Computed values

PBE0@PBE gives Ge3Si3N8 [Pm, #6] a computed smallest direct gap of 5.635 eV.
GGA-PBEsol gives InGa2P3 [P3m1] (-1% uniaxial strain along [0001]) a computed smallest direct gap of 0.973 eV.
PBE0@PBE predicts that Sn3SiO8 [Cmmm, #65] (+3% biaxial strain in (100), no Poisson relaxation) has a computed smallest direct gap of 2.886 eV.
HSE06@PBE gives Sn2ZrHfS8 [C2/m, #12] a computed smallest direct gap of 1.206 eV.
revPBE gives Mg3ZnO4 [P4/mmm] a computed smallest direct gap of 3.663 eV.
HSE03 gives wurtzite magnesium telluride (-2% (11-20) biaxial strain) a computed smallest direct gap of 3.061 eV. As measured, unstrained MgTe (β, wurtzite, P63mc) has a band gap of 3.49 eV (direct).
HSE06@PBE predicts that a nanosheet of ZnSnTe2 (both in-plane lattice constants changed by +3%) has a computed smallest direct gap of 1.743 eV.
GGA-PBEsol predicts that Zn3MgO4 [P4/mmm, #123] has a computed smallest direct gap of 2.553 eV. When Mg0.25Zn0.75O (alloy, wurtzite, P63mc) is measured, the band gap is 3.8 eV (film, 300 K, optical absorption).
HSE06 predicts that GeC2O6 [C222, #21] has a computed smallest direct gap of 6.518 eV.
GGA-PBE gives Ga2YN3 [Immm, #71] a computed smallest direct gap of 0.646 eV.
GGA-PBE predicts that Pb8S2Se3Te3 [Pmm2, #25] (+2% [001] uniaxial strain) has a computed smallest direct gap of 0.754 eV.
GGA-PBE predicts that a nanosheet of SnGe3Se4 (both in-plane lattice constants changed by -0.8%) has a computed smallest direct gap of 1.107 eV.